LaAuS (Cmcm)
functional: r2SCAN+rVV10
average volume per atom: 23.5 Å³ per atom

Ti$_3$Mn$_3$Ge$_2$Si (P$\bar{6}$2m)
functional: r²SCAN
K$_0$: 120 GPa

Ni$_2$ZrS$_4$ (P2/m)
functional: r2SCAN+rVV10
theoretical E$_g$: 0.35 eV

Ag2Zn2SiO5 (P21)
functional: r²SCAN
density: 5.95 g/cm^3
ΔE vs. competing phases: 48 meV/atom
cohesive energy: 4.34 eV per atom

Sb$_2$Te$_3$ (P2$_1$/m)
functional: the learned potential PET-MAD, at its own relaxed structure and not DFT's
volume V after geometry optimisation with a machine-learned force field: 35.27 Å³ per atom
formation energy from a machine learning potential at its own optimized geometries: -0.102 eV per atom
MLIP energy above competing phases (MLIP-relaxed structures): 54 meV/atom
measured: Sb2Te3 (R-3m): volume = 31.24 Å³/atom (diffraction); Sb2Te3 (rhombohedral, R-3m): formation enthalpy = -56.5 kJ/mol, or -0.117 eV/atom (298 K)

Ti$_2$Ge$_2$O$_5$ (Pmm2)
functional: r2SCAN+U
magnetic moment per atom: 0.00 Bohr magnetons per atom

chalcopyrite AgAlTe$_2$
functional: r2SCAN+rVV10
magnetic moment per atom: 0.00 Bohr magnetons per atom

AlPO$_4$ (P2$_1$/c)
functional: r²SCAN
G-modulus: 80 GPa
Young's modulus of elasticity: 199 GPa
measured: AlPO4 (berlinite, P3121): shear modulus = 33 GPa (298 K, isotropic average, constant electric field)

ordered ZnGeSb$_{0.25}$As$_{1.75}$ (F$\bar{4}$3m)
functional: r²SCAN
magnetic moment per atom: 0.00 Bohr magnetons per atom

ordered TiFeCoSn$_{0.5}$Ge$_{0.5}$ (P4mm)
functional: r²SCAN
density: 8.17 g/cm^3
ΔE vs. competing phases: 102 meV/atom
cohesive energy: 4.70 eV per atom
DOS(E$_F$): 0.30 per eV per atom

V$_2$O$_3$ (P$\bar{1}$)
functional: r2SCAN+U
energy advantage of parallel spin alignment over the best alternative arrangement: -13 meV per magnetic atom

LaHfNbO$_5$ (Pbca)
functional: r2SCAN+rVV10
formation energy per atom: -3.47 eV per atom